Simulation summary

PET-OMat-S (machine-learned potential) run on B2NP (P-4m2), +2.4% biaxial strain in the (001) plane finished: isotropic average of the lattice thermal conductivity tensor at room temperature = 39.12 W/m·K, lattice thermal conductivity κ_⊥ (normal to c) at room temperature = 41.97 W/m·K, lattice thermal conductivity in the c direction at room temperature = 33.42 W/m·K, orientation-averaged phonon thermal conductivity at room temperature for isotopically pure material = 40.38 W/m·K
PBEsol run on hexagonal LiBeAs (P-6m2) (remark: without LO-TO splitting) finished: highest optical phonon frequency at Γ = 539 cm^-1
DD-r2SCANH run on tetragonal ordered Zn2AsI0.5Br0.5 (I-4), +1.6% biaxial strain in the (100) plane, other dimensions held finished: calculated E_gap = 2.5 eV
LDA run on hexagonal Si3N (P6_322) finished: density of states N(E) averaged over approximately E_F ± 0.2 eV = 0.426 states/eV per atom
PBEsol+SOC run on trigonal TaWNb2S8 (P3m1) finished: calculated E_gap = 0.0 eV
HSEsol run on tetragonal Y2SiS (P4/mmm) finished: incompressibility = 85 GPa
HSE06 run on tetragonal molybdenum(IV) selenide (MoSe2) (P4_2/mnm) (remark: without LO-TO splitting) finished: highest optical phonon frequency at Γ = 293 cm^-1 [observed: MoSe2 (bilayer, P63/mmc): highest zone-centre phonon 354 cm⁻¹ (few layers, 2 layers, 4 K, near-resonant Raman)]
LDA run on CsAuMgTe2 (Cmme) (remark: doubtful: it includes the strain energy of another functional's geometry) finished: heat of formation = -0.7 eV/atom
TM run on tetragonal HfW2VC4 (P4/mmm) finished: V/N = 10 A^3/atom
PBEsol run on monoclinic InB3As2SbP (Pm) finished: calculated E_gap = 0.0 eV
vdW-DF2 run on triclinic ZnSc2SeTe3 (P1) finished: heat of formation = -1.0 eV/atom
LDA run on orthorhombic Ca3ZnO4 (Cmmm) finished: V/N = 12 A^3/atom